compound; symmetry; functional; volume dependence of the magnetic moment, ∂ln m/∂ln V; bulk modulus under hydrostatic loading [GPa]; measured
MgCoP; Pnma; DFT-r2SCAN; 5.52; 132; -
Sc6MnSb2; P-62m; DFT-r2SCAN; 1.15; 66.4; -
Ti3NiZn2; P4mm; DFT-r2SCAN; 14.0; 133; -
Eu3IrO7; Cmcm; DFT-r2SCAN; 0.16; 117; -
Ti3Co4Al; P4/mmm; DFT-r2SCAN; 1.99; 168; -
KNa4Ag3F12; Im-3; DFT-r2SCAN; 0.04; 44.3; -
HfFeB4; Cmmm; DFT-r2SCAN; 10.9; 226; -
CrPS; P213; DFT-r2SCAN; 0.45; 107; -
Co2NiIrAl4; R-3m; DFT-r2SCAN; 1.61; 183; -
ThAl; Cmcm; DFT-r2SCAN; 1.12; 73.4; -
Fe3Al2Si; P63/mmc; DFT-r2SCAN; 1.80; 135; -
La2MnGaO6; P21/c; r²SCAN+U; 0.21; 160; -
TiFeNiAl; F-43m; DFT-r2SCAN; 2.51; 166; -
Cr5Se8; C2/m; DFT-r2SCAN; 0.51; 56.1; -
Sr2YPdO6; P21/c; DFT-r2SCAN; 0.12; 143; -
MnFeCoGe; F-43m; DFT-r2SCAN; 1.12; 200; -
Ti2Co5GaB2; P4/mbm; DFT-r2SCAN; 3.97; 227; -
Mg6FeVO8; Cmmm; r²SCAN+U; 0.10; 171; -
Ni4CoO8; C2/m; r²SCAN+U; 0.79; 121; -
SrFe2As2; I4/mmm; DFT-r2SCAN; 0.50; 59.9; bulk modulus = 63.63 GPa (powder, 295 K, synchrotron X-ray diffraction in helium)
Cu9Fe9S16; P-42m; DFT-r2SCAN; 0.44; 78.9; -
η-carbide W3Mn3C; -; DFT-r2SCAN; 2.33; 207; -
Sc3CoAg2; Cmmm; DFT-r2SCAN; 1.01; 90.7; -
Zr8Fe2Pd; C2/m; DFT-r2SCAN; 5.60; 104; -